Calculated properties

Experiment gives NiSi2 (Fm-3m) a volume of 13.17 Å³/atom (diffraction). According to DFT-r2SCAN, fluorite-type nickel disilicide has a cell volume per atom of 13 A^3/atom.
As measured, Ag2S (P21/c) has a volume of 18.95 Å³/atom (diffraction). At the SOGGA level, orthorhombic disilver sulfide [P2$_1$2$_1$2$_1$] shows a cell volume per atom of 17 A^3/atom.
According to DFT-PBEsol, rhombohedral La$_2$SbSe [R$\bar{3}$m] has a cell volume per atom of 30 A^3/atom.
According to optPBE-vdW, monoclinic In$_2$CrN$_3$ [C2/m] has a cell volume per atom of 12 A^3/atom.
According to DFT-HSE06, orthorhombic Eu$_2$PdPtGe$_6$ [Amm2] has a cell volume per atom of 20 A^3/atom.
At the HISS level, orthorhombic RuRh [Pmmn] shows a cell volume per atom of 13 A^3/atom.
At the DFT-r2SCAN level, rhombohedral KNa$_2$Au$_3$As$_2$ [R$\bar{3}$m] shows a cell volume per atom of 24 A^3/atom.
At the DFT-HSE06 level, Li2ScF5 [Immm] (at 6 GPa) shows a cell volume per atom of 12 A^3/atom.
According to MS2, cubic LiHfIrPb [F$\bar{4}$3m] has a cell volume per atom of 17 A^3/atom.
At the DFT-r2SCAN level, Ge4SSeTe2 [R3m, No. 160] shows a cell volume per atom of 25 A^3/atom.
At the GFN1-xTB (tight binding) level, tetragonal Ga$_5$NAs$_4$ [I$\bar{4}$] shows a cell volume per atom of 21 A^3/atom.
According to PET-MAD-S 1.6 (machine-learned potential), PbSi3CGe3 [Pmm2] has a cell volume per atom of 20 A^3/atom.
According to DFT-PBEsol, rhombohedral MgSn$_4$Se$_5$ [R$\bar{3}$m] (biaxial ε$_∥$ = -1%, (0001) plane) has a cell volume per atom of 25 A^3/atom.
According to HSE03, Mn4Rh4Bi3Sb [P-43m] has a cell volume per atom of 20 A^3/atom.
According to DFT-HSE06, tetragonal Ti$_4$Zn [I4/mmm] (remark: doubtful: it relaxed to a cell whose proportions differ from the given one's by over 8%) has a cell volume per atom of 17 A^3/atom.
According to optB86b-vdW, orthorhombic Ca$_2$ScC$_3$ [Immm] has a cell volume per atom of 16 A^3/atom.